Formula & Space group & System & Functional & Calculated energy gap [eV] & experiment \\
\hline
HgSnS2 & R-3m, no. 166 & - & N12 & 0.18 & - \\
YTlSe2 & P63/mmc & +1% biaxial strain in the (0001) plane & DFT-HSE06 & 1.81 & - \\
Cs4SiGeS6 & Cm, no. 8 & pressure: 8 GPa & DFT (LDA) & 2.42 & - \\
Pd5Ag3 & Cmmm & +1.6% uniaxial strain along [010] & LDA (VWN) & 0.00 & - \\
In4As3Sb & P-4m2, no. 115 & - & MS-B86bl & 0.00 & - \\
CdMg3O4 & P-43m, no. 215 & same cell size and shape as Mg3ZnO4 & DD-PBE0 & 4.89 & - \\
Pb4Cd2Se5Te & P-3m1 & +1.5% biaxial strain in the (0001) plane & DFT-HSE06 & 0.85 & - \\
TiPS & P4/nmm, no. 129 & - & HISS & 0.00 & - \\
NbRhCu4 & F-43m & at 9 GPa & r2SCAN-L & 0.00 & - \\
In2GaAlN4 & Pm & - & GW (G0W0 from HSE06) & 1.95 & - \\
AlK3P2 & Ibam, no. 72 & - & DSH & 2.05 & - \\
MgCu2SiS4 & Pmn21 & +1.5% biaxial strain in the (001) plane, other dimensions held & r2SCAN0 & 3.94 & unstrained MgCu2SiS4 (Pmn21): band gap 3.2 eV (powder, UV/Vis/NIR diffuse reflectance) \\